DFT (PBE) predicts that TaNb3Sb4 (Pmm2) has a lowest zone-center optical phonon frequency (negative if imaginary) of 50.29 cm⁻¹. DFT (PBE) predicts that wurtzite boron nitride (-1.2% isotropic strain within the (0001) plane) has a unit-cell parameter a of 2.523 Å, a lattice constant c of 4.228 Å, a crystallographic density D_x of 3.537 g/cm^3, a mean nearest-neighbour distance of 1.550 Å, a smallest first-neighbour distance of nitrogen of 1.550 Å and a maximum first-shell bond length around nitrogen of 1.582 Å. Experiment gives unstrained BN (wurtzite, P63mc) a = 2.55 Å (300 K) and a density of 3.49 g/cm³ (296 K). revPBE predicts that rock-salt CsF (Fm-3m) has a harmonic mean of the directional hole effective masses of 2.304 m_e. MACE-MPA-0 (machine-learned potential) gives Li2PbTiO4 (I-4m2) a V/N of 12.9 Å^3/atom. MACE-MPA-0 (machine-learned potential) gives CoPtCu6 (P-6m2) a Voigt–Reuss–Hill shear modulus of 51.18 GPa, a Young's modulus (Voigt–Reuss–Hill average) of 137.9 GPa, an elastic modulus C11 of 223.6 GPa, an elastic modulus C12 of 133.0 GPa, an elastic modulus C13 of 92.85 GPa and an elastic modulus C33 of 265.9 GPa. MACE-MPA-0 (machine-learned potential) gives stannic oxide (P42/mnm) (lattice parameters set to RuO2 values) a lowest zone-center optical phonon frequency (negative if imaginary) of -126.5 cm⁻¹. PBE+D3(BJ) predicts that Hf2S2SeTe (Pm) has a V/N of 24.1 Å^3/atom. DFT (PBE) predicts that TaMg (Pm-3m) has a density of states within about 0.2 eV of the Fermi energy of 0.996 states/eV per atom. LAK predicts that SnGe3Se4 (Pm) has an average electron effective mass of 0.24 m_e. DFT-LDA predicts that Fe3NiB2 (Fmm2) (+2% isotropic strain within the (001) plane) has a density of states within about 0.2 eV of the Fermi energy of 1.022 states/eV per atom, a spin polarisation near the Fermi level of -26.31 %, a largest on-site spin moment of 1.704 μ_B, an energy difference ΔE with respect to the unstrained lattice of 7.068 meV atom⁻¹ and a ⟨σ_∥⟩ (tension positive) of 6.877 GPa. rev-vdW-DF2 gives TaWS3Te (P3m1) a V/N of 20.2 Å^3/atom. MS2 gives rhombohedral Sb (R-3m) (-1% uniaxial strain along [11-20]) a V/N of 29.2 Å^3/atom. Measurements on unstrained Sb (R-3m) find a volume of 29.99 Å³/atom (78 K, diffraction).